Computed values

| formula | symmetry | system | theory | remark | result | experiment |
|---|---|---|---|---|---|---|
| Fe<sub>3</sub>Sn | - | (0001) thin film, about 8 Å thick, with Re for the outermost Sn | GGA-PBE | doubtful | E<sub>vac</sub> − E<sub>F</sub> 4.82 eV | - |
| half-Heusler NiMnSb | F-43m | - | GGA-PBEsol | - | mean atomic volume 16.4 A^3/atom | volume = 17.29 Å³/atom (diffraction) |
| (110)-oriented YCu surface | Pm-3m | 9.8 Å film | GGA-PBE | - | average nearest-neighbour interatomic distance 2.861 Å; geometric slab thickness excluding atomic radii 7.462 Å; shortest nearest-neighbor distance 2.842 Å | - |
| B1 LiCl | - | - | revTPSS | - | computed bandgap energy 6.68 eV | band gap = 9.4 eV |
| B2NAs | C2/m | (010) surface, 5.2 Å film | GGA-PBE | - | VBM depth below vacuum 5.23 eV | - |
| InGaSeTe | - | Ge<sub>Ga</sub> center in a sheet, 1 in 9 | GGA-PBEsol | - | unit-cell parameter a 4.033 Å; thickness t measured between outermost atomic centres 5.204 Å; mean dopant-site bond length (CN = 4) 2.622 Å; change in the in-plane area per atom 0.970 % | - |
| YPb<sub>2</sub>TaO<sub>6</sub> | Amm2 | - | GGA-PBE | - | bulk modulus B 67 GPa | - |
| (10-10)-oriented MgZn<sub>5</sub>O<sub>6</sub> surface | P31m | 14.6 Å film | PBE+D3 | - | VBM depth below vacuum 6.29 eV | - |
| (100)-oriented Ba<sub>2</sub>CdAs<sub>2</sub> surface | Cmc2<sub>1</sub> | 4.6 Å film | HSE06@PBE | - | VBM depth below vacuum 2.97 eV | - |
| rucklidgeite (PbBi<sub>2</sub>Te<sub>4</sub>) | R-3m | nanosheet, 1 layer | rVV10 | - | conduction-band effective mass 0.09 m_0 | - |
| IrNi7Ge2Si6 | Pm | neutral Si-on-Ge antisite (next to 1 Ir, 5 Ni and 2 Si), 32-atom cell | GGA-PBE | - | N(E) within ~0.4 eV of E<sub>F</sub> 0.298 states/eV per atom | - |
| (11-20)-oriented CdZnSeTe surface | R3m | 8.8 Å film | GGA-PBEsol | doubtful: it includes the strain energy of another functional's geometry | E<sub>surf</sub> 0.32 J/m2 | - |
| ZrTi<sub>3</sub>N<sub>4</sub> | P4/mmm | - | GGA-PBEsol | - | E<sub>f</sub> -1.91 eV atom⁻¹ | - |
| NiTi | - | (010) thin film, about 10 Å thick, with Co for the outermost Ni | rev-vdW-DF2 | - | E<sub>vac</sub> − E<sub>F</sub> 4.44 eV | - |
| Mg<sub>5</sub>Zn<sub>2</sub>O<sub>7</sub> | C2/m | - | GGA-PBEsol | - | bulk modulus B 165 GPa | - |
| SiGe | P21/m | As substituting for Ge (next to 3 Ge and 1 Si), under +2% of biaxial strain in the (001) plane ({110} on the underlying cubic axes), 1 in 16 | DFT-LDA | doubtful: it includes the strain energy of another functional's geometry | ΔE<sub>sub</sub> 0.51 eV | - |